crystal; symmetry; case; method; remark; result; measured
Ba2Ca2SbBiS; I4mm; -; DFT-HSE06; doubtful; reciprocal of the direction-averaged inverse hole effective mass 0.262 m₀; -
WSe2; P-6m2; under +1.8% shear between [11-20] and [1-100]; rev-vdW-DF2; -; "reciprocal of the direction-averaged inverse hole effective mass 1.000 m₀; strain energy 1.605 meV per atom; shear stress τ 1.342 GPa"; WSe2 (1H monolayer, P63/mmc): hole mass = 0.42 m_e (monolayer, doped, scanning SET compressibility)
β-O; -; -1% (0001) biaxial strain; r2SCAN+D3(BJ); doubtful; reciprocal of the direction-averaged inverse hole effective mass 4.568 m₀; -
ScGa5B2N8; P3m1; on the lattice of ScAl5B2N8; DFT-PBEsol; -; reciprocal of the direction-averaged inverse hole effective mass 0.730 m₀; -
Y3LuSc2O9; P3m1; -; DFT-r2SCAN; -; reciprocal of the direction-averaged inverse hole effective mass 1.250 m₀; -
PbCd2SSe2; Imm2; -; DFT-r2SCAN; doubtful; reciprocal of the direction-averaged inverse hole effective mass 1.000 m₀; -
W3MoO12; I4mm; at 12 gigapascals; DFT-HSE06; doubtful; reciprocal of the direction-averaged inverse hole effective mass 1.476 m₀; -
Na2MgSnS4; I-42m; -; DFT (LDA); doubtful; reciprocal of the direction-averaged inverse hole effective mass 0.729 m₀; -
C10H7Bi3; P-1; on the lattice of C10H7Sb3; DFT (LDA); doubtful; reciprocal of the direction-averaged inverse hole effective mass 1.160 m₀; -
C3H12InN; R3m; -; MVS; doubtful; reciprocal of the direction-averaged inverse hole effective mass 2.417 m₀; -
Cs4Au2AsP; Amm2; -; GLLB-SC; -; reciprocal of the direction-averaged inverse hole effective mass 1.167 m₀; -
BaLuAgS3; Cmcm; -; DFT-PBEsol; -; reciprocal of the direction-averaged inverse hole effective mass 0.515 m₀; -